Task: estimate the MACE-MPA-0+D3(BJ) (machine-learned potential) result for InScO3 (R3c, no. 161) (remark: without LO-TO splitting).
Answer: top optical phonon 623 cm-1

Task: estimate the r²SCAN+rVV10 result for aluminum(III) oxide (Al2O3) (R-3, no. 148) (+3% shear strain between [1-100] and [0001]).
Answer: calculated band gap 6.58 eV
Experimentally, unstrained Al2O3 (phase not stated) has a band gap of 8.7 eV.

Task: estimate the r²SCAN result for In2GaYN4 (Pm) (+2% uniaxial strain along [001]).
Answer: volume 15.1 Å³/atom

Q: What does revPBE give for TaNiSi (F-43m, no. 216)?
A: The density of states within about 0.2 eV of the Fermi level is 0.755 states/eV per atom and the mean Fermi velocity is 3.690 10⁵ m/s.

Task: estimate the MACE-MPA-0 (machine-learned potential) result for HfZrMo4 (F-43m, no. 216) (at 10 GPa) (remark: without LO-TO splitting).
Answer: top optical phonon 268 cm-1

Task: estimate the GGA-PBEsol result for La2ScAlO6 (P4/mmm, no. 123) (at 7.5 GPa).
Answer: calculated smallest direct gap 2.812 eV

Task: estimate the GGA-PBE result for Sn4SSeTe2 (P2/m, no. 10).
Answer: shortest distance from Sn to its first shell of neighbours 2.968 Å and longest distance from Sn to its first shell of neighbours 3.195 Å

Q: What does r²SCAN give for SnZnO2 (P3m1, no. 156) (remark: doubtful: the gap is so narrow that the bands may be crossed or inverted)?
A: The calculated band gap is 0.14 eV.

Q: What does r²SCAN give for Ge2SbAlTe5 (P3m1) (remark: doubtful: it includes the strain energy of another functional's geometry)?
A: The energy of formation is -0.15 eV/atom.

Task: estimate the GGA-PBE result for Pt5InAs (P4/mmm).
Answer: lattice constant a 4.059 Å, lattice constant c 7.155 Å, density 16.42 g/cm³, mean distance to the nearest neighbour 2.637 Å, shortest distance from As to its first shell of neighbours 2.544 Å and longest distance from As to its first shell of neighbours 2.544 Å
Experimentally, it has a = 3.997, c = 7.055 Å (tetragonal).

Task: estimate the PET-OMAD-S (machine-learned potential) result for Sc3NbN4 (Pm-3m, no. 221).
Answer: volume 10.8 Å³/atom

Task: estimate the MS2 result for pyrochlore Lu2Ti2O7 (Fd-3m).
Answer: calculated smallest direct gap 3.040 eV

Q: What does GGA-PBEsol give for TaNbCN (P-6)?
A: The volume is 11.6 Å³/atom.

Q: What does AM05 give for CdHgZn2S4 (Cm, no. 8)?
A: The lowest optical phonon at the zone centre (negative if imaginary) is 25.13 cm⁻¹.

Q: What does GGA-PBE give for Ca2BiNbO6 (I4/m)?
A: The calculated smallest direct gap is 2.104 eV.

Q: What does GGA-PBE give for NaLaZr2O6 (I-42m, no. 121)?
A: The energy of formation is -3.16 eV/atom.

Task: estimate the GGA-PBEsol result for AlInN2 (R-3m, no. 166).
Answer: lowest optical phonon at the zone centre (negative if imaginary) 184.3 cm⁻¹, mean electronic relative permittivity 7.355, long-wavelength refractive index (mean over directions) 2.712 and birefringence (extraordinary less ordinary index) 0.128

Q: What does PET-MAD-S 1.6 (machine-learned potential) give for a nanosheet of HfZrSe2Te2 (+1% uniaxial strain along a shortest lattice vector)?
A: The energy relative to the unstrained cell is 0.682 meV/atom and the uniaxial stress, positive in tension is 0.502 N/m.

Q: What does LDA give for wurtzite boron monophosphide (-1% biaxial strain in the (0001) plane)?
A: The calculated smallest direct gap is 2.849 eV.
In the lab, BP (F-43m) shows a smallest direct gap of 4.25 eV (film, photo- and electroreflectance).

Task: estimate the PW91 result for fluorite-type CoSi2 (Fm-3m) (+1% biaxial strain in the (001) plane).
Answer: density of states within about 0.2 eV of the Fermi level 0.360 states/eV per atom, mean Fermi velocity 7.228 10⁵ m/s, energy relative to the unstrained cell 1.730 meV/atom and mean in-plane stress, positive in tension 2.071 GPa

Task: estimate the r²SCAN result for PbSn4S5 (I4/mmm, no. 139).
Answer: density 5.581 g/cm³, mean distance to the nearest neighbour 2.810 Å, lattice constant a 4.133 Å, lattice constant c 29.34 Å and mean distance from the S site to its 6 nearest neighbours 2.927 Å
In experiments on PbSn4S5 (montesite), the density is 5.66 g/cm³ (natural, massive; species status uncertain).

Q: What does r²SCAN give for VW3 (Cmmm, no. 65) (+1% biaxial strain in the (001) plane, other dimensions held)?
A: The density of states within about 0.2 eV of the Fermi level is 0.463 states/eV per atom.

Task: estimate the r²SCAN+D3(BJ) result for In6P5As (C222) (-1.2% biaxial strain in the (001) plane).
Answer: mean electron mass 0.07 m_e

Task: estimate the GGA-PBEsol result for Zn5S4Se (Cm, no. 8).
Answer: density 4.467 g/cm³, mean distance to the nearest neighbour 2.331 Å, lattice constant a 12.70 Å, lattice constant b 3.830 Å, lattice constant c 9.382 Å and β of the conventional cell 119.5 °

Task: estimate the LDA result for MoOS (F-43m, no. 216).
Answer: calculated band gap 0.00 eV

Q: What does LDA give for a sheet of SbNbC2 (-2.4% uniaxial strain in its plane, at right angles to a shortest lattice vector)?
A: The hole mass (harmonic mean over directions) is 0.586 m_e.

Q: What does r²SCAN give for GeSi3O8 (P312, no. 149)?
A: The density is 2.440 g/cm³, the mean distance to the nearest neighbour is 1.623 Å, the lattice constant a is 5.064 Å and the lattice constant c is 17.45 Å.

Q: What does r²SCAN+rVV10 give for V2STe2 (P-6m2) (+5.4% shear strain between [1-100] and [11-20])?
A: The net moment is 0.64 μB/atom.

Task: estimate the MACE-MPA-0 (machine-learned potential) result for PbSi4C3Ge2 (P3m1, no. 156).
Answer: volume 15.6 Å³/atom

Task: estimate the GGA-PBEsol result for ScGaO3 (R32) (on the lattice of ScInO3).
Answer: mean distance to the nearest neighbour 2.091 Å and mean distance from the Ga site to its 6 nearest neighbours 2.121 Å

Task: estimate the GGA-PBEsol result for Fe4Pd (Fmmm) (on the lattice of Fe4Ni).
Answer: density of states within about 0.2 eV of the Fermi level 0.962 states/eV per atom, spin polarisation near the Fermi level 19.45 % and largest spin moment on one atom 2.320 μB

Task: estimate the GGA-PBE result for Mo3CrN4 (P-3m1, no. 164) (+1.6% uniaxial strain along [1-100]).
Answer: calculated band gap 0.00 eV